DFT-LDA predicts that ordered In$_{0.5}$Ga$_{0.5}$N (space group R-3m) has an enthalpy of formation of -0.33 eV/atom.
DFT-LDA predicts that potassium nickel chloride (K$_2$NiCl$_4$) (space group I4/mmm) (remark: doubtful) has an enthalpy of formation of -1.56 eV/atom.
rev-vdW-DF2 predicts that the Ca-Pd-Ag compound Ca$_5$PdAg$_4$ (space group P4/mmm) (remark: doubtful: it includes the strain energy of another functional's geometry) has an enthalpy of formation of -0.42 eV/atom.
PET-OMat-S (machine-learned potential) predicts that magnesium cadmium zinc selenide (MgCd$_3$Zn$_2$Se$_6$) (space group Cm) has an enthalpy of formation of -0.74 eV/atom.
BLYP predicts that the Ru-Cu-Co-Al compound RuCuCo$_2$Al$_4$ (space group I4/mmm) has an enthalpy of formation of -0.52 eV/atom.
DFT-LDA predicts that indium telluride (In$_5$Te$_6$) (space group C2/m) (remark: doubtful: it includes the strain energy of another functional's geometry) has an enthalpy of formation of -0.29 eV/atom.
r2SCAN meta-GGA predicts that magnesium titanium gallium oxide (Mg$_2$Ti$_3$GaO$_8$) (space group R-3m) has an enthalpy of formation of -2.93 eV/atom.
DFT (PBEsol) predicts that tantalum sulfide (TaS$_2$) (space group P4$_2$/mnm) has an enthalpy of formation of -0.96 eV/atom. In experiments on TaS2 (P63/mmc), the formation enthalpy is -354 kJ/mol, or -1.223 eV/atom (powder, Kubaschewski's thermochemical tables).